DFT results

| Formula | Space group | Functional | Lattice constant a [Å] | Lattice constant c [Å] | Density [g/cm³] | Mean distance to the nearest neighbour [Å] | Shortest distance between two atoms [Å] | experimental value |
|---|---|---|---|---|---|---|---|---|
| TiGeSb | P4/nmm | DFT-PBEsol | 3.673 | 8.139 | 7.327 | 2.717 | 2.597 | a = 3.702, c = 8.214 Å (single crystal, 295 K, single-crystal X-ray diffraction) |